Computed values

When MgCdZnO3 (P3m1) is calculated with DFT (PBE), the mean atomic volume is 11.1 Å^3/atom.

We ran SevenNet-l3i5 (machine-learned potential) on TiO2 (P6222) and found that its mean atomic volume is 20.2 Å^3/atom. In experiments on TiO2 (P42/mnm), the volume is 10.38 Å³/atom (diffraction).